DFT results

With r2SCAN+rVV10, we obtain for YMoSbO7 (P2/c, No. 13) a computed bandgap of 3.51 eV. Calculations on chromium monocarbide (P63/mmc, No. 194) with r2SCAN+rVV10 yield a heat of formation of 0.02 eV atom⁻¹. Calculations on KSc3In3(NO2)F20 (P-1, No. 2) with DFT-r2SCAN yield a mean atomic volume of 15.4 Å³ per atom. Calculations on the (1 1 0) face of ScBN2 (I-42d, No. 122) with DFT-r2SCAN yield an ionization potential of 3.68 eV. With DFT-r2SCAN, we obtain for the (0 0 1) face of Nb2V4InSn intermetallic (Amm2, No. 38) a surface energy of 1.59 J m⁻². With a learned potential, on a structure that the potential relaxed and DFT didn't, we obtain for disilicon dinitride oxide (R-3m, No. 166) a MLIP-relaxed volume (no DFT relaxation) of 10.37 Å³ per atom, a MLIP formation energy (MLIP-relaxed structure, no DFT relaxation) of -1.691 eV atom⁻¹ and a ML-potential decomposition energy (negative if stable, structure relaxed by the potential and not by DFT) of 158 meV per atom. Experimentally, Si2ON2 (Cmc21) has a volume of 11.76 Å³/atom (diffraction) and a formation enthalpy of -888 kJ/mol (powder, 298.15 K, Knudsen-cell mass spectrometry). Calculations on WMn3 intermetallic (Cmcm, No. 63) with DFT-r2SCAN yield a computed bandgap of 0.00 eV. With DFT-r2SCAN, we obtain for GeIrO4 (P-421m) a calculated density of 9.08 g/cm^3, an energy relative to competing phases of 31 meV per atom and a cohesion energy of 5.08 eV atom⁻¹. Calculations on lutetium magnesium tin oxide (Lu2MgSnO6) (P21/c, No. 14) with PBE0 yield a computed bandgap of 6.51 eV. Calculations on strontium dioxide (P1, No. 1) with DFT-r2SCAN yield a calculated density of 4.33 g/cm^3, an energy relative to competing phases of 238 meV per atom and a cohesion energy of 4.35 eV atom⁻¹. As measured, SrO2 (tetragonal, I4/mmm) has a density of 4.78 g/cm³ (298 K). With DFT-r2SCAN, we obtain for KNaAg2(NO3)2F2 (Imm2, No. 44) a mean atomic volume of 13.9 Å³ per atom. With r2SCAN+rVV10, we obtain for TiRu2P3 (P21/c) a mean atomic volume of 13.8 Å³ per atom. Calculations on barium yttrium phosphide (Ba3Y2P4) (Pnnm, No. 58) with DFT-r2SCAN yield a mean atomic volume of 33.0 Å³ per atom. Calculations on Cu2RuTe3 (Pm) with r2SCAN+rVV10 yield a heat of formation of -0.18 eV atom⁻¹. With r2SCAN+rVV10, we obtain for nickel sulphide (P-3m1, No. 164) (no spin) a calculated density of 4.70 g/cm^3, a cohesion energy of 4.38 eV atom⁻¹ and an electronic DOS g(E_F) of 0.831 per eV per atom. In the lab, NiS (millerite, R3m) shows a density of 5.5 g/cm³ (given as specific gravity). In the lab, NiS (phase not stated) shows a cohesive energy of 797 kJ/mol (heats of formation). Calculations on Fe2SBr2 (C2/m, No. 12) with r2SCAN+rVV10 yield a largest local moment of 3.34 μB, a magnetization of 0.00 T, a magnitude of the spin polarization at the Fermi level of 21 % and a ferromagnetic stabilization energy relative to the lowest competing magnetic order of -117 meV per magnetic atom.